First-principles data

Compound & Symmetry & System & experiment & Method & Remark & Result \\
\hline
Ag2MoBr6 & R-3 & -0.5% uniaxial strain along [11-20] & - & DFT-LDA & - & electronic DOS in a window of about ±0.2 eV centered on the Fermi energy 0.526 states/eV per atom; spin polarization near the Fermi level 99.80 %; maximum local spin moment 1.731 μB \\
Ta2Fe3Co & R-3m & spins parallel & - & DFT (PBEsol) & - & electronic DOS in a window of about ±0.2 eV centered on the Fermi energy 1.313 states/eV per atom; maximum local spin moment 1.093 μB \\
Ti2PSb & P63/mmc & -1% uniaxial strain along [11-20] & - & optB88-vdW & - & electronic DOS in a window of about ±0.2 eV centered on the Fermi energy 0.397 states/eV per atom; E_strain 0.791 meV per atom; uniaxial stress (+ tensile, − compressive) -1.373 GPa \\
Pt2Se3 & R-3m & - & - & r²SCAN-L & - & electronic DOS in a window of about ±0.2 eV centered on the Fermi energy 0.259 states/eV per atom \\
SnTe2 & P-3m1 & - & - & DFT (PBEsol) & - & electronic DOS in a window of about ±0.2 eV centered on the Fermi energy 0.538 states/eV per atom; mean magnitude of the group velocity on the Fermi surface 9.369 10⁵ m/s \\
TiMo2Si3Ge3 & C2 & -1.2% uniaxial strain along [010] & - & DFT-LDA & - & electronic DOS in a window of about ±0.2 eV centered on the Fermi energy 0.385 states/eV per atom \\
Ti2MnIn & P4/mmm & - & - & DFT-LDA & - & electronic DOS in a window of about ±0.2 eV centered on the Fermi energy 0.487 states/eV per atom; mean magnitude of the group velocity on the Fermi surface 2.615 10⁵ m/s \\
VMnFe4 & F-43m & on the lattice of VMoFe4 & - & r2SCAN meta-GGA & doubtful & electronic DOS in a window of about ±0.2 eV centered on the Fermi energy 0.482 states/eV per atom; spin polarization near the Fermi level -46.57 %; VRH shear modulus G 98.19 GPa; polycrystalline Young's modulus (Hill) 242.2 GPa; C11 267.8 GPa; C12 93.15 GPa \\
CeFeGe2 & Cmcm & - & - & DFT (PBEsol) & doubtful: the average over energy may be far from the value at the Fermi level itself, and can even change the other way & electronic DOS in a window of about ±0.2 eV centered on the Fermi energy 1.330 states/eV per atom \\
SrMoO3 & Imma & +6.75% shear strain between [100] and [001] & - & rev-vdW-DF2 & - & electronic DOS in a window of about ±0.2 eV centered on the Fermi energy 0.414 states/eV per atom \\
PtGe & P6_3/mmc & on the lattice of ZrGe & - & r2SCAN meta-GGA & - & electronic DOS in a window of about ±0.2 eV centered on the Fermi energy 0.493 states/eV per atom \\
Co4N & Pm-3m & at 8 GPa & Co4N (Pm-3m): ordered moment 1.48 μB (film, for Co, 300 K, XMCD) & vdW-DF2 & - & electronic DOS in a window of about ±0.2 eV centered on the Fermi energy 1.445 states/eV per atom; spin polarization near the Fermi level -79.02 %; maximum local spin moment 1.897 μB \\
infinite-layer SrCuO2 & P4/mmm & +0.75% uniaxial strain along [001] & - & rMS-RPBEl & - & electronic DOS in a window of about ±0.2 eV centered on the Fermi energy 0.178 states/eV per atom; mean magnitude of the group velocity on the Fermi surface 6.877 10⁵ m/s; E_strain 0.303 meV per atom; uniaxial stress (+ tensile, − compressive) 1.186 GPa \\
FeAu5 & C2/m & - & - & r2SCAN meta-GGA & - & electronic DOS in a window of about ±0.2 eV centered on the Fermi energy 0.464 states/eV per atom; spin polarization near the Fermi level -41.46 %; maximum local spin moment 3.278 μB \\
CaOsN3 & Cmcm & - & - & DFT (PBEsol) & - & electronic DOS in a window of about ±0.2 eV centered on the Fermi energy 0.409 states/eV per atom \\
Mn2AlB2 MAB phase & - & +2.4% biaxial strain in the (001) plane, other dimensions held & unstrained Mn2AlB2 (Cmmm): ordered moment 0.71 μB (for Mn, 1.6 K, neutron powder diffraction) & TASK & - & electronic DOS in a window of about ±0.2 eV centered on the Fermi energy 0.436 states/eV per atom; spin polarization near the Fermi level -51.59 %; maximum local spin moment 2.745 μB \\